DFT results

VTlF3 (space group Pm-3m) was studied in AM05, where its volume equals 14.5 Å³/atom.

AlAs ((110) biaxial strain, ε = +1.5%) was studied in r2SCAN (remark: without LO-TO splitting), where its highest zone-center phonon frequency equals 352 cm-1. Experiment gives unstrained AlAs (zinc blende, F-43m) a highest zone-centre phonon of 363 cm⁻¹ (Raman).